First-principles data

Pt3RuLa2As4 in P-4m2, No. 115 was studied in r2SCAN+D3(BJ), where its D(E) averaged from about 0.4 eV below to about 0.4 eV above E_F equals 0.469 states/eV per atom.

Within r2SCAN, a neutral O interstitial in Zr5N2 in P-1 (28-atom cell) is found to have a maximum atomic displacement in the host lattice of 0.138 angstrom.

BaAg2SnS2Se2 in C2 was studied in HSE06, where its enthalpy of formation equals -0.88 eV per atom.

Within vdW-DF2, a (001)-oriented surface of V2NiS4 in C2/m, No. 12 (5.2 Å film) is found to have a work function Φ of 5.56 eV.

Within PET-MAD-S 1.6 (machine-learned potential), TaHfCN in P3m1, No. 156 is found to have an enthalpy of formation of -1.24 eV per atom.

Within r2SCAN, a (110)-oriented surface of AlAu2Sc in Fm-3m, No. 225 (11.5 Å film) is found to have an average nearest-neighbor distance of 2.777 angstrom, a geometric slab thickness excluding atomic radii of 9.465 angstrom and a min. internuclear distance of 2.741 angstrom.

Within HISS+SOC, MgCd2Zn2S5 in Cm is found to have a m_e* of 0.22 m_e.

rocksalt calcium oxide was studied in rigid-ion Morse (force field), where its arithmetic mean of the Voigt and Reuss shear moduli equals 65.91 GPa, its VRH Young's modulus equals 167.2 GPa, its elastic constant C11 equals 269.2 GPa, its elastic constant C12 equals 45.59 GPa, its elastic constant C44 equals 45.59 GPa and its Voigt-Reuss-Hill Poisson ratio ν_VRH equals 0.268. Experimentally, CaO (Fm-3m) has a shear modulus of 81 GPa, a Young's modulus of 181 GPa (polycrystal, 273 K), a C11 of 224 GPa (cubic), a C12 of 61 GPa (rock-salt, single crystal, 300 K), a C44 of 81 GPa (NaCl type, single crystal, 298 K) and a Poisson's ratio of 0.22 (polycrystal, 273 K).

Within HSE06+D3(BJ), Te_S (4-fold site) in Bi2OS2 in Cmme, No. 67 (1 in 12) is found to have a calculated largest gap near E_F of 1.056 eV and a calculated occupied-unoccupied gap of 1.056 eV. Experimentally, undoped Bi2OS2 (tetragonal layered, CeOBiS2 type, P4/nmm) has a band gap of 0.99 eV (powder, diffuse reflectance).

Within BLYP, a (11-20)-oriented surface of SnPbK2As2 in P3m1, No. 156 (10.5 Å film) is found to have a calculated minimum direct band gap of 0.428 eV.

Mg2BaS3 in Immm, No. 71 was studied in LDA, where its calculated largest gap near E_F equals 1.823 eV and its calculated occupied-unoccupied gap equals 1.823 eV.

Within r2SCAN+SOC, Ag_Pt (site 1 of 5) in Zn3Pt12Nb in P4/mmm, No. 123 (1 in 24) is found to have a D(E) averaged from about 0.4 eV below to about 0.4 eV above E_F of 0.618 states/eV per atom.